Crystal; Space group; Case; Functional; Remark; Result; lab value
I₆Na₂Tc; R3̄, no. 148; -; DFT-r2SCAN; -; density of states within about 0.2 eV of the Fermi level 1.214 states/eV per atom; -
Cd₄HgS₄Se; R3m, no. 160; -; PET-OMAD-S (machine-learned potential); -; bulk modulus 58 GPa; -
Al₄FeSc₂Si₂; I4/mmm, no. 139; neutral scandium vacancy, 36-atom supercell, elemental reference states; DFT-HSE06; doubtful: it includes the strain energy of another functional's geometry; formation energy 3.57 eV; -
Ba₂MnO₆Zr; Fm3̄m, no. 225; -; DFT-PBEsol; "not the ground state; doubtful"; hole mass (harmonic mean over directions) 3.417 m_e; -
MoS₆Se₂Ta₃; Imm2, no. 44; niobium-for-tantalum substitution (next to 4 S and 2 Se), substitution level 1/6; optB88-vdW; -; density of states within about 0.4 eV of the Fermi level 0.556 states/eV per atom; -
Au2InSn; -; (100) film, about 8 Å thick ({11-20} on the underlying hexagonal axes); DFT-r2SCAN; doubtful; density of states within about 0.2 eV of the Fermi level 0.428 states/eV per atom; -
Sc6CuTeSe; P-6; -; DFT-PBEsol; -; "density of states within about 0.4 eV of the Fermi level 1.118 states/eV per atom; shear modulus (Hill average) 47.97 GPa; Young's modulus (Hill average) 120.1 GPa; highest zone-centre vibration of the computed cell 242.9 cm⁻¹; energy of mixing from Sc6CuTe2 and Sc6CuSe2 in the P-62m structure 3.907 meV/atom; Poisson's ratio (Hill average) 0.252"; -
LaNiGe3; I4mm; (100) surface, 6.6 Å film; DFT-PBEsol; -; density of states within about 0.2 eV of the Fermi level 0.519 states/eV per atom; -
(101)-oriented Pd₅Sc₄Y surface; P4/mmm, no. 123; film thickness 13.0 Å; r²SCAN+SOC; -; work function 3.62 eV; -
NiSe2; I41/amd; -; DFT-PBEsol; -; volume 19.1 Å³/atom; NiSe2 (Pa-3): volume = 17.65 Å³/atom (diffraction)
MgZn2S2Se; Imm2; (100) surface, 9.7 Å film; rev-vdW-DF2; -; theoretical band gap 2.20 eV; -
MgHgO2; R-3m; Cu substituting for Mg, 1 in 13; DFT-HSE06; -; "theoretical gap between filled and empty levels 2.293 eV; net spin moment of the cell 1 μB; largest spin moment on one atom 0.793 μB"; -
SnGe3SeTe3; R3m; neutral Te vacancy (next to 6 Ge), 32-atom cell; DFT (LDA); -; "theoretical widest gap near the Fermi level 0.419 eV; theoretical gap between filled and empty levels 0.419 eV"; -
O₅SeU; P2₁/m, no. 11; -; r²SCAN+D3(BJ)-ATM; doubtful; electron effective mass 8.14 m_e; -
NbCrN; P4/nmm; W substituting for Cr, 1 in 8; DFT-r2SCAN; -; "lattice constant a 3.019 Å; lattice constant c 7.425 Å; mean distance from the doped site to its nearest neighbour 2.136 Å; change in volume per atom 1.615 %"; -
Li₃Lu₃S₅Se; Cm, no. 8; -; DFT-r2SCAN; -; formation energy -2.08 eV/atom; -